Re2S3Se3W, atomically thin sheet, -1% equibiaxial in-plane strain / HSE06@PBE / calculated smallest direct gap 0.928 eV
bct Sn (I4/mmm) / DFT (LDA) / volume 26.2 Å³ per atom; vs measured: volume 29.51 Å³/atom (diffraction)
BiLi6P (P-6m2, hexagonal) / PBE0 / calculated band gap 1.32 eV
Ba3O9Sn2Zr (P-3m1, trigonal) / DFT (PBEsol) / formation energy -2.68 eV per atom